DFT results

B1 CaO was studied in SCAN, where its calculated smallest direct gap equals 4.575 eV. Experimentally, CaO (Fm-3m) has a smallest direct gap of 6.88 eV (NaCl structure, 2 K, at X).
Within r²SCAN, Mg2AsP7 (P1) is found to have a calculated smallest direct gap of 0.828 eV.
Xe (Pm3̄n) was studied in HSE06+D3, where its calculated smallest direct gap equals 7.172 eV. Measurements on Xe (Fm-3m) find a band gap of 9.33 eV (limit of the j=3/2 exciton series).
CsH₂N (P2₁/m) was studied in GW (G₀W₀@HSE06), where its calculated smallest direct gap equals 4.724 eV.